Sb$_4$STe$_5$ [Cm], 2D form, 2 layers; HSEsol; calculated smallest direct gap 0.563 eV
(10$\bar{1}$0) SrTe surface [P6$_3$/mmc], 4.0 Å film; HISS+SOC; calculated smallest direct gap 2.595 eV; vs lab value: bulk SrTe (Fm-3m): smallest direct gap 3.6 eV (optical spectroscopy)
AgZnVO$_4$ [I$\bar{4}$]; HSE06 hybrid DFT; calculated smallest direct gap 4.114 eV
AgNO3 [P21212]; r2SCAN meta-GGA; calculated smallest direct gap 2.543 eV
(100) Rb$_4$OBr$_2$ surface [I4/mmm], 13.5 Å film; HSE06 hybrid DFT; calculated smallest direct gap 1.601 eV
Sn4TeS7 [P3m1]; rVV10; calculated smallest direct gap 0.720 eV
BaSI [C2/m]; HSE06 hybrid DFT; calculated smallest direct gap 2.819 eV; hole mass (harmonic mean over directions) 1.737 m_e
(010) CuPdBiSe$_3$ surface [P2$_1$2$_1$2$_1$], 7.9 Å film; HSE06 hybrid DFT; calculated smallest direct gap 0.959 eV
(110) La$_3$NPSb surface [P2$_1$/m], 11.5 Å film; HSE06 hybrid DFT; calculated smallest direct gap 0.879 eV
(001) CaZnSn surface [Pnma], 4.0 Å film; AM05; calculated smallest direct gap 0.513 eV
(11$\bar{2}$0) lithium niobate-type MgTiO$_3$ surface, 10.1 Å film; r2SCAN+D3(BJ); calculated smallest direct gap 3.307 eV; vs lab value: bulk MgTiO3 (geikielite, R-3): band gap 3.7 eV
(100) SnPtO$_4$ surface [Cmmm], 9.8 Å film; HSE06 hybrid DFT; calculated smallest direct gap 0.651 eV